DFT results

BaZrO₃ (I4/mcm, tetragonal) | PET-OMat-S (machine-learned potential) | average volume per atom: 15.2 Å³/atom [measured: BaZrO3 (Pm-3m): volume = 14.73 Å³/atom (diffraction)]
HfTiZr2O8 (I-42m), +1.5% biaxial strain in the (001) plane | PBEsol+U | average volume per atom: 11.1 Å³/atom
anatase TiO₂ (I4₁/amd, tetragonal), (110) in-plane biaxial strain of +0.5% | Buckingham (force field) | average volume per atom: 11.4 Å³/atom [measured: unstrained TiO2 (I41/amd): volume = 11.17 Å³/atom (diffraction)]
ordered NiGe₀.₅Si₀.₅ (P2₁, monoclinic), (001) in-plane biaxial strain of -0.5% | r²SCAN | average volume per atom: 11.9 Å³/atom
Pb3Ta2O8 (C2) | GGA-PBEsol | average volume per atom: 14.9 Å³/atom
WHfIr₂O₈ (Pmmm, orthorhombic) | MACE-MPA-0 (machine-learned potential) | average volume per atom: 11.9 Å³/atom
HfZrSi₂O₈ (C2/m, monoclinic) | MACE-MPA-0 (machine-learned potential) | average volume per atom: 10.4 Å³/atom
zinc-blende Si₀.₅Ge₀.₅, (001) in-plane biaxial strain of -2.25% | GGA-PBEsol | average volume per atom: 20.9 Å³/atom
InS (C2/m, monoclinic) | PBE+D3(BJ) | average volume per atom: 22.9 Å³/atom [measured: InS (Pnnm): volume = 23.29 Å³/atom (diffraction)]
SnGeO2 (R-3m) | GGA-PBEsol | average volume per atom: 14.3 Å³/atom
KBaI3 (R-3) | GGA-PBE | average volume per atom: 53.9 Å³/atom
zinc-blende ZnO | SevenNet-l3i5 (machine-learned potential) | average volume per atom: 12.4 Å³/atom [measured: ZnO (P63mc): volume = 11.90 Å³/atom (298 K, diffraction)]